According to G0W0@r2SCAN, antifluorite Na₂Se (space group Fm3̄m) (at the r2SCAN+rVV10 geometry) has a calculated E_g (direct) of 4.22 eV.

According to vdW-DF2, rock-salt RbH has a calculated E_g (direct) of 2.94 eV. Measurements on it find an optical gap of 4.91 eV (at an unstated temperature, by optical transmission).

According to PBE, ZrGeTe4 (space group Cmc21) has a calculated E_g (direct) of 0.55 eV.

According to HSE06, mullite-type Bi₂Fe₄O₉ has a calculated E_g (direct) of 3.60 eV. In experiments on Bi2Fe4O9 (Pbam), the smallest direct gap is 2.8 eV (film, optical).

At the CAM-B3LYP level, rhombohedral GaF₃ (based on the r2SCAN crystal structure) shows a calculated E_g (direct) of 11.08 eV. Experiment gives it a band gap of 9.6 eV (rhombohedral).

At the HSEsol level, perovskite YTiO₃ shows a calculated E_g (direct) of 1.98 eV. When it is measured, the band gap is 0.6 eV (single crystal, 4 K, absorption onset).

According to optB86b-vdW, scheelite-type CaMoO₄ has a calculated E_g (direct) of 3.33 eV. Experiment gives it a band gap of 4.5 eV (tetragonal scheelite, single crystal, optical absorption).

At the r2SCANh level, monoclinic Pb₃BiV₃O₁₂ (space group Cc) shows a calculated E_g (direct) of 3.74 eV.

According to DD-r2SCANH, tetragonal CsAg₅Te₃ (space group P4₂/mnm) (at the r2SCAN+rVV10 geometry) has a calculated E_g (direct) of 0.64 eV.

According to LDA, orthorhombic Ba₅In₄Te₄S₇ (space group Imm2) has a calculated E_g (direct) of 1.20 eV. In the lab, Ba5In4Te4S7 (Imm2) shows a band gap of 2.13 eV (optical absorption edge).

According to B3LYP, triclinic BaPd(IO₃)₄ (space group P1) (based on the r2SCAN crystal structure) has a calculated E_g (direct) of 4.20 eV. Measurements on it find a band gap of 1.97 eV (UV-vis diffuse reflectance).

At the r2SCAN+rVV10 level, cubic diamond (C) shows a calculated E_g (direct) of 5.89 eV. Measurements on it find a smallest direct gap of 7.3 eV (ultraviolet reflectance with Kramers-Kronig analysis).

According to vdW-DF2, chalcopyrite AgAlSe₂ has a calculated E_g (direct) of 0.83 eV. Measurements on it find a band gap of 2.55 eV.

According to BEEF-vdW, orthorhombic ZnGeN₂ (space group Pna2₁) has a calculated E_g (direct) of 1.69 eV. In the lab, ZnGeN2 (Pna21) shows a band gap of 3.4 eV (photoluminescence).

At the G0W0@HSE06 level, wurtz-kesterite Li₂ZnSnSe₄ (based on the r2SCAN crystal structure) shows a calculated E_g (direct) of 3.30 eV. Measurements on it find a band gap of 2.0 eV (monoclinic).

At the r2SCAN with spin-orbit coupling level, Sr2SnS3F2 (space group Pnma) (on the r2SCAN structure) shows a calculated E_g (direct) of 2.52 eV.

According to revPBE+D3, Y3Sc2Al3O12 (space group Ia-3d) has a calculated E_g (direct) of 4.53 eV. Experimentally, it has a band gap of 6.0 eV (garnet, 298 K).

According to HISS, AlVTe2O8 (space group P21/c) (on the r2SCAN+rVV10 structure) has a calculated E_g (direct) of 4.46 eV. Experimentally, it has a band gap of 2.9 eV (UV-vis diffuse reflectance).

At the r2SCAN level, orthorhombic ZnAs (space group Pbca) shows a calculated E_g (direct) of 1.02 eV.

According to PBEsol, K4Nb2S11 (space group Pca21) has a calculated E_g (direct) of 1.36 eV.

According to r2SCAN0, monoclinic KBaB₅O₉ (space group P2₁/c) has a calculated E_g (direct) of 7.83 eV.

At the mTASK level, double perovskite Ba₂MgWO₆ (based on the r2SCAN crystal structure) shows a calculated E_g (direct) of 4.05 eV.

According to r2SCAN+D3, hexagonal SrIn₂As₂ (space group P6₃/mmc) has a calculated E_g (direct) of 0.12 eV.

At the MS2 level, CsInCl3 (space group I4/m) shows a calculated E_g (direct) of 2.30 eV. In experiments on it, the optical gap is 2.9 eV (charge-ordered distorted double perovskite, 300 K, optical absorbance in diamond anvil cell).

According to PBE+D3, alpha-V₂O₅ has a calculated E_g (direct) of 2.12 eV. Experiment gives it a smallest direct gap of 2.3 eV (powder, diffuse reflectance).

According to r2SCAN0, orthorhombic EuCdGeS₄ (space group Ama2) (based on the r2SCAN crystal structure) has a calculated E_g (direct) of 3.13 eV. Experimentally, EuCdGeS4 (Ama2) has a band gap of 2.5 eV.

At the B3LYP level, orthorhombic CaTa₂O₆ (space group Pnma) shows a calculated E_g (direct) of 5.33 eV.

According to HLE17, tetragonal Pb₃O₄ (space group P4₂/mbc) (based on the r2SCAN crystal structure) has a calculated E_g (direct) of 1.68 eV.

According to r2SCAN, orthorhombic Li₂SiO₃ (space group Cmc2₁) has a calculated E_g (direct) of 6.39 eV.

According to MS2, β-MgMoO₄ (space group C2/m) has a calculated E_g (direct) of 3.99 eV. When it is measured, the band gap is 4.97 eV (single crystal, optical absorption edge).

At the B3LYP level, CsBi4Te6 (space group C2/m) (remark: it relaxed far from the starting structure) shows a calculated E_g (direct) of 1.25 eV. When it is measured, the band gap is 0.1 eV (powder, 295 K, infrared diffuse reflectance).

At the B3LYP level, defect chalcopyrite HgIn₂Se₄ shows a calculated E_g (direct) of 1.64 eV. In the lab, it shows a band gap of 1.45 eV.